{"formula": "Cd₅S₄Te", "sg": "R3m, No. 160", "xc": "GW (G0W0@r2SCAN)", "calculated Eg^dir [eV]": 0.699, "experiment": "CdS0.8Te0.2 (alloy, wurtzite, P63mc): optical gap = 2.0 eV (film, direct allowed transition, optical transmission)"}
{"formula": "Ca₄Cu", "sg": "Pm3̄m, No. 221", "xc": "DFT (PBEsol)", "incompressibility [GPa]": 24}
{"formula": "Pd₃Au", "sg": "I4/mmm, No. 139", "xc": "PET-OMat-S (machine-learned potential)", "remark": "without LO-TO splitting", "top zone-centre optical mode [cm^-1]": 193}
{"formula": "Na₂SnH₆", "sg": "Fm3̄m, No. 225", "xc": "DFT (r2SCAN)", "cell volume per atom [A^3/atom]": 12.2}
{"formula": "Na₂TiSe₃", "sg": "Imm2, No. 44", "xc": "DFT (PBEsol)", "remark": "doubtful", "conduction-band effective mass [m_e]": 2.12}
{"formula": "IrCuZnAl", "sg": "I4̄m2, No. 119", "case": "fixed IrCuZnGa cell", "xc": "DFT (LDA)", "density of states within about 0.2 eV of the Fermi energy [states/eV per atom]": 0.297, "average Fermi velocity [10⁵ m/s]": 7.301}
{"formula": "Eu₂FeH₆", "sg": "Fm3̄m, No. 225", "case": "under biaxial strain of +1% in the (001) plane", "xc": "DFT (r2SCAN)", "net spin moment [μ_B/atom]": 1.56}
{"formula": "KLi₂F₃", "sg": "Immm, No. 71", "case": "under biaxial strain of -1.6% in the (010) plane", "xc": "PET-MAD-S 1.6 (machine-learned potential)", "strain energy [meV/atom]": 1.736, "mean in-plane normal stress in the tension-positive convention [GPa]": -1.575}
{"formula": "La5Cu", "sg": "P4/mmm", "xc": "hybrid DFT (HSE06)", "density of states within about 0.4 eV of the Fermi energy [states/eV per atom]": 1.205, "maximum phonon frequency at Γ (simulation cell) [cm^-1]": 105.3}
{"formula": "HgB₂C₈As₈", "sg": "P3̄m1, No. 164", "xc": "HSE06+D3(BJ)", "calculated VBM–CBM gap [eV]": 0.70}
{"formula": "Li2Ag2SeTe", "sg": "P-6m2", "xc": "PET-OMAD-S (machine-learned potential)", "remark": "doubtful: the cell is unstable against strain in DFT", "elastic modulus C11 [GPa]": 64.54, "elastic modulus C12 [GPa]": 100.8, "elastic modulus C13 [GPa]": 27.40, "elastic modulus C33 [GPa]": 35.86, "elastic modulus C44 [GPa]": 4.57}
{"formula": "FrScTe₂", "sg": "P6₃/mmc, No. 194", "xc": "hybrid DFT (HSE06)", "conduction-band effective mass [m_e]": 0.51}
{"formula": "Bi2Te2O7", "sg": "C2/m", "case": "-1% uniaxial strain along [100]", "xc": "DFT (r2SCAN)", "unit-cell parameter a [Å]": 8.080, "b lattice parameter [Å]": 7.850, "c-axis length [Å]": 5.906, "ρ [g/cc]": 7.034, "average nearest-neighbour interatomic distance [Å]": 2.016, "shortest Te nearest-neighbour distance [Å]": 1.898}
{"formula": "CaMgIn", "sg": "P4/nmm, No. 129", "case": "at 3 GPa", "xc": "PET-OMat-S (machine-learned potential)", "softest optical mode frequency at q = 0 (negative if unstable) [cm^-1]": 74.00}
{"formula": "Li₂PbGeTe₂SSe", "sg": "Cm, No. 8", "xc": "hybrid DFT (HSE06)", "ρ [g/cc]": 5.095, "average nearest-neighbour interatomic distance [Å]": 2.482, "unit-cell parameter a [Å]": 8.645, "b lattice parameter [Å]": 10.18, "c-axis length [Å]": 6.417, "lattice parameter β (conventional cell) [degrees]": 130.4}
{"formula": "Cs₃KRb₂Au₃I₃", "sg": "Cm, No. 8", "xc": "MS-B86bl", "calculated VBM–CBM gap [eV]": 3.47}
{"formula": "Ga₂C", "sg": "P6₃/mmc, No. 194", "xc": "PBEsol+D3(BJ)", "cell volume per atom [A^3/atom]": 13.6}
{"formula": "AcLaTl₂Se₃S", "sg": "Pm, No. 6", "xc": "DFT (r2SCAN)", "conduction-band effective mass [m_e]": 1.24}
{"formula": "CrB-type SrSi", "sg": "Cmcm", "xc": "DFT (PBEsol)", "remark": "doubtful", "average Fermi velocity [10⁵ m/s]": 3.775}
{"formula": "CsRb₂TaSe₄", "sg": "I4̄2m, No. 121", "case": "fixed CsRb₂TaPo₄ cell", "xc": "DFT (PBEsol)", "mean high-frequency relative permittivity": 3.464, "orientationally averaged refractive index in the long-wavelength limit": 1.861, "ne − no": 0.018}
{"formula": "cesium cyanide", "sg": "Pmmn, No. 59", "xc": "DFT (PBEsol)", "cell volume per atom [A^3/atom]": 30.2}
{"formula": "PdCu", "sg": "P-6m2", "xc": "hybrid DFT (HSE06)", "calculated VBM–CBM gap [eV]": 0.00, "experiment": "PdCu (Pm-3m): band gap = 0 eV (metallic, no gap)"}
{"formula": "Cd2V2O7", "sg": "C2/m", "xc": "hybrid DFT (HSE06)", "calculated Eg^dir [eV]": 4.171}
{"formula": "CaZn₂As₂", "sg": "P3̄m1, No. 164", "case": "-3% (0001) biaxial strain, out-of-plane dimension fixed", "xc": "DFT (PBEsol)", "average nearest-neighbour interatomic distance [Å]": 2.541, "shortest Zn nearest-neighbour distance [Å]": 2.449, "longest Zn–neighbour distance in the first coordination sphere [Å]": 2.570}
{"formula": "RbYSnBr₆", "sg": "P312, No. 149", "case": "fixed RbScSnBr₆ cell", "xc": "HSE03", "calculated VBM–CBM gap [eV]": 4.13}
{"formula": "Hf₃Ru₂Ir", "sg": "P4/mmm, No. 123", "xc": "r2SCAN+rVV10", "calculated VBM–CBM gap [eV]": 0.00}
{"formula": "YPt₄In", "sg": "F4̄3m, No. 216", "xc": "PET-OMat-S (machine-learned potential)", "remark": "without LO-TO splitting", "top zone-centre optical mode [cm^-1]": 230}
{"formula": "Sr₂BiTaO₆", "sg": "R3̄, No. 148", "xc": "SG4", "directionally averaged hole effective mass (harmonic mean) [m_e]": 0.472}
{"formula": "SiSSe", "sg": "Ima2, No. 46", "case": "at 6 GPa", "xc": "rVV10", "remark": "without LO-TO splitting", "top zone-centre optical mode [cm^-1]": 571}
{"formula": "WNi₃", "sg": "Pm3̄m, No. 221", "xc": "HISS", "cell volume per atom [A^3/atom]": 11.6}
{"formula": "Hf₃SnSe₅Te₃", "sg": "P3m1, No. 156", "xc": "HISS+SOC", "calculated VBM–CBM gap [eV]": 0.00}
{"formula": "TiWGe₂Si₂", "sg": "C2, No. 5", "xc": "MS-B86bl", "formation energy [eV atom⁻¹]": -0.27}